According to DFT-r2SCAN, orthorhombic ReCoOs (Ama2) has a net moment of 0.0 μB/atom.
According to DFT-r2SCAN, hexagonal nickel monoboride (P6_3/mmc) has a net moment of 0.0 μB/atom.
According to DFT-r2SCAN, orthorhombic Na2FeSiS4 (I222) has a volume of 27 Å³/atom.
At the DFT-r2SCAN level, monoclinic Ca4LaRu (C2/c) shows a net moment of 0.0 μB/atom.
According to DFT-r2SCAN, orthorhombic Dy2CuO4 (Cmce) (remark: 4f moments left out) has a net moment of 0.0 μB/atom.
According to HSEsol, monoclinic HfIBr2 (C2/m) has a computed band gap of 1.0 eV.
According to DFT-r2SCAN, orthorhombic LaScTeSe2 (Pnma) has a volume of 28 Å³/atom.
At the DFT-r2SCAN level, tetragonal NiGa5 (I4/mcm) shows a density of 7.16 g/cm³, a cohesive energy of 3.29 eV/atom and a states at Fermi level of 0.21 per eV per atom.
At the DFT-PBE level, SrCaY2O5 (Cmcm) shows a net moment of 0.0 μB/atom.
At the DFT-r2SCAN level, monoclinic Cu3ZrF13 (Cm) shows a largest atomic moment of 1.17 μB, a magnetisation of 0.00 T and a lead of parallel spins over the best other order of -205 meV per magnetic atom.
According to DFT-HSE06, rhombohedral LuBi3O6 (R3) has a computed band gap of 3.3 eV.
According to a fit to the RPA's screening (on r²SCAN's bands), WZ aluminum arsenide has an inverse range of the screening of 1.17 Å⁻¹.
According to DFT-r2SCAN, rhombohedral Sr2GaAsO6 (R-3) has an energy of formation of -2.4 eV/atom.
According to r²SCAN+U, MnCrF6 (P21/c) (remark: the magnetic order is undecided) has a net moment of 0.5 μB/atom.
At the r²SCAN+rVV10 level, trigonal Hf4C3Br2 (P-3m1) shows a depth of a free layer's highest filled level below the vacuum's of 3.36 eV, a step in the vacuum level across a free layer of 0.00 eV, a computed excess of a free layer's band gap over the crystal's of 0.00 eV, a net moment of a free layer of 0 μB per nm² and an exfoliation energy of 20.1 meV/Å².
According to DFT-r2SCAN, tetragonal Th3IrAs2 (P4/nmm) has a net moment of 0.0 μB/atom.
At the DFT-r2SCAN level, rhombohedral Ti2Co4TlIn (R-3m) shows a volume of 14 Å³/atom.
At the DFT-r2SCAN level, LaSbF8 (Cccm) shows an energy of formation of -3.2 eV/atom.
According to r²SCAN+U, with Eu²⁺ and U = 5 eV, orthorhombic SrEuHf2O6 (Cmmm) has a band gap with the 4f electrons by r2SCAN+U of 2.26 eV.
According to r²SCAN+U, orthorhombic LiV2OF7 (Imm2) has a density of 3.32 g/cm³ and an energy above competing phases of 67 meV/atom.
At the r²SCAN+U level, orthorhombic Mn3O5 (Cmcm) shows a density of 4.58 g/cm³ and a states at Fermi level of 0.241 per eV per atom.
At the DFT-r2SCAN level, MgAgAl (Cmcm) shows an energy of formation of -0.1 eV/atom.
According to DFT-r2SCAN, scheelite-type sodium bismuth tungstate (I-4) has an energy of formation of -2.2 eV/atom.
At the DFT-r2SCAN level, tetragonal vanadium pentoxide (I4_1) (no spin) shows a volume of 23 Å³/atom. Measurements on V2O5 (Pmmn) find a volume of 12.65 Å³/atom (diffraction).